Computed values

DFT (PBE) predicts that LiF (Fm-3m) has a direction-averaged optical dielectric constant of 2.050, a long-wavelength index of refraction (isotropic average) of 1.432 and a birefringence (n_e − n_o) of 0.000. As measured, LiF (Fm-3m) has an electronic permittivity of 1.9 (cubic) and a refractive index of 1.3832 (at 1500 nm, 296.75 K).
DFT (PBE) predicts that B4SbAs3 (P-43m, no. 215) (remark: doubtful) has a direction-averaged optical dielectric constant of 10.44 and a long-wavelength index of refraction (isotropic average) of 3.232.
DFT (PBEsol) gives STO (R3m, no. 160) a direction-averaged optical dielectric constant of 6.254 and a long-wavelength index of refraction (isotropic average) of 2.501. When SrTiO3 (cubic perovskite, Pm-3m) is measured, the electronic permittivity is 5.1 (single crystal, ellipsometry). When SrTiO3 (cubic, Pm-3m) is measured, the refractive index is 2.409 (at 589 nm, synthetic).
DFT (PBEsol) predicts that CsRb3O4 (C2, no. 5) has a direction-averaged optical dielectric constant of 2.916 and a long-wavelength index of refraction (isotropic average) of 1.708.
DFT (r2SCAN) gives antifluorite lithia a direction-averaged optical dielectric constant of 2.736. As measured, Li2O (Fm-3m) has an electronic permittivity of 2.68 (infrared reflectivity).
DFT (PBEsol) gives yttrium(III) chloride (P63/m, no. 176) a direction-averaged optical dielectric constant of 4.018, a long-wavelength index of refraction (isotropic average) of 2.004 and a birefringence (n_e − n_o) of 0.089.
DFT (PBEsol) predicts that AlGa3N4 (Pm-3m, no. 221) (remark: doubtful) has a direction-averaged optical dielectric constant of 7.278 and a long-wavelength index of refraction (isotropic average) of 2.698.
DFT (PBEsol) gives Cs2FCl (P4/mbm, no. 127) a direction-averaged optical dielectric constant of 2.701, a long-wavelength index of refraction (isotropic average) of 1.644 and a birefringence (n_e − n_o) of 0.025.